Calculations on ordered Ti0.5Zr0.5O2 in No. 7 with MACE-MPA-0 (machine-learned potential) yield a volume of 11.4 Å³ per atom.
In the lab, Fe3Pt (Pm-3m) shows a volume of 12.97 Å³/atom (diffraction). Calculations on L12 Fe3Pt in No. 221 with DFT-PBE yield a volume of 13.1 Å³ per atom.
With DFT-PBEsol, we obtain for B20 CoSi a volume of 10.6 Å³ per atom.
As measured, CdSiO3 (P21/c) has a volume of 12.62 Å³/atom (293 K, diffraction). Calculations on CdSiO3 in No. 167 with RPBE yield a volume of 9.8 Å³ per atom.
Calculations on SnSi3O8 in Immm with DFT-PBEsol yield a volume of 8.9 Å³ per atom.
With DFT-PBEsol, we obtain for YAlN2 in P3m1 a volume of 14.1 Å³ per atom.
As measured, NiMn (P4/mmm) has a volume of 11.89 Å³/atom (diffraction). Calculations on L10 NiMn with DFT-PBE yield a volume of 12.4 Å³ per atom.
With DFT-PBE, we obtain for Cd3In2SnO8 in No. 8 a volume of 15.1 Å³ per atom.
With DFT-PBEsol, we obtain for ordered AlSb0.75P0.25 in No. 215 (biaxial ε∥ = -3%, (001) plane) a volume of 26.0 Å³ per atom.
With PBEsol+D3(BJ), we obtain for ordered ZnS0.6Se0.4 in No. 160 (pressure: 2 GPa) a volume of 19.4 Å³ per atom.
Calculations on ordered W0.5Mo1.5N in No. 8 with DFT (r2SCAN) yield a volume of 12.1 Å³ per atom.
Calculations on MoReS2Se2 in No. 8 (biaxial ε∥ = +0.8%, (100) plane) with PBE+D3(BJ) yield a volume of 18.3 Å³ per atom.